Simulation summary

Al3BN4, atomically thin sheet / PBE+D3 / E_vac − E_VBM: 5.35 eV
low cristobalite (SiO2) / Tersoff (force field) / volume: 15.3 A^3/atom; vs measured: volume = 14.11 Å³/atom (10 K, diffraction)